First-principles data

Task: estimate the PBE result for neutral interstitial N in rhombohedral C2 Ta1 Zr1 (#166) (supercell of 28 atoms).
Answer: largest atomic shift in the host crystal 0.181 angstrom

Task: estimate the PBE result for an orthorhombic Cd1 O3 Zn2(010) slab (#44) (20.4 Å thick film).
Answer: mean NN distance 2.008 angstrom, vertical distance between the film's topmost and bottommost nuclei 18.88 angstrom and minimum nearest-neighbour distance 1.879 angstrom

Task: estimate the PBEsol+U result for a neutral missing Sr atom in tetragonal O3 Sr1 Ti1 (#123) (30-atom supercell at +1.5% (001) epitaxial strain) (remark: doubtful).
Answer: total magnetic moment per cell 0.434 μB and maximum site-projected spin moment 0.044 μB

Q: What does PBE give for alpha-Zr (P63/mmc)?
A: The V/N is 23.4 Å^3/atom.
Experimentally, Zr (P63/mmc) has a volume of 23.28 Å³/atom (diffraction).

Task: estimate the r2SCAN result for a monoclinic Al3 Ni1(010) slab (#11) (7.2 Å thick film) (remark: doubtful).
Answer: density of states within about 0.2 eV of the Fermi energy 0.490 states/eV per atom

Q: What does HSE03 give for a monoclinic Bi1 S2 Sb3 Te4(010) slab (#8) (8.3 Å thick film)?
A: The ionization potential (IP) is 5.23 eV.

Q: What does PBE give for a neutral missing Nb atom in cubic Ba1 Nb2 O6 Sr1 (#225) (30-atom supercell, elemental reference states)?
A: The energy of formation is 2.62 eV.

Q: What does r2SCAN give for monoclinic Ge1 Hf1 O8 Si1 Zr1 (#3) (remark: doubtful)?
A: The hole effective mass (harmonic mean over directions) is 5.085 m_e.